trigonal ordered In$_{0.375}$Ga$_{0.625}$Se$_{0.625}$S$_{0.375}$ (P3m1, No. 156), under an applied pressure of 2 GPa by HSE06+D3(BJ) => calculated smallest direct gap 1.665 eV
cubic PtNi$_{3}$Si$_{8}$ (Pm$\bar{3}$m, No. 221) by LAK => energy of formation -0.20 eV/atom
NbW2C2 (R-3m) by PET-OMAD-S (machine-learned potential) => lowest optical phonon at the zone centre (negative if imaginary) 56.47 cm⁻¹
VMnF6 (R-3) by r2SCAN (remark: not the ground state) => volume 13.1 Å³/atom
beta-tellurium(VI) oxide by HSEsol => calculated band gap 2.85 eV; vs measured: optical gap = 3.1 eV (at an unstated temperature, by diffuse reflectance)
orthorhombic ZnY$_{2}$Si$_{2}$ (Immm, No. 71) by HSE06 => calculated band gap 0.00 eV
orthorhombic AgYTe$_{2}$ (P2$_{1}$2$_{1}$2$_{1}$, No. 19) by r2SCAN => mean electron mass 0.71 m_e
In2Al2As3Sb (R3m), +3% uniaxial strain along [1-100] by optB86b-vdW => calculated band gap 0.00 eV
triclinic ordered Ba$_{2}$SiSe$_{1.5}$S$_{2.5}$ (P1, No. 1) by PBEsol => mean electronic relative permittivity 5.508, long-wavelength refractive index (mean over directions) 2.347
triclinic MnCaBr$_{5}$Cl (P1, No. 1) by r2SCAN => largest spin moment on one atom 3.180 μB
rhombohedral ScLaS$_{2}$ (R$\bar{3}$m, No. 166), with the lattice vectors of LaYS$_{2}$ by r2SCAN => density of states within about 0.2 eV of the Fermi level 0.595 states/eV per atom, mean Fermi velocity 5.211 10⁵ m/s, Drude plasma energy (mean over directions) 4.954 eV, Drude plasma energy (in the basal plane) 4.715 eV, Drude plasma energy (along c) 5.402 eV, resistivity times mean free path, ρλ (mean over directions) 13.34 10⁻¹⁶ Ω m²
MgZn2O3 (I-4m2) by HSE06 => calculated band gap 3.17 eV; vs measured: MgZn2O3 (alloy, P63mc): band gap = 3.99 eV (film, optical transmission)
Al6P2AsSb3 (P3m1) by SevenNet-l3i5 (machine-learned potential) => shear modulus (Hill average) 26.49 GPa, Young's modulus (Hill average) 69.36 GPa, elastic constant C11 96.43 GPa, elastic constant C12 38.80 GPa, elastic constant C13 41.30 GPa, elastic constant C33 110.8 GPa
tetragonal Ni$_{5}$GeGa (P4/mmm, No. 123) by HSE06 => volume 12.0 Å³/atom
L12 Ir$_{3}$Ta (Pm$\bar{3}$m, No. 221) by rSCAN => density of states within about 0.2 eV of the Fermi level 0.317 states/eV per atom, mean Fermi velocity 6.631 10⁵ m/s
monoclinic Sn$_{2}$GePb$_{5}$ (Pm, No. 6), +1.5% isotropic strain within the (001) plane by r2SCAN => calculated band gap 0.00 eV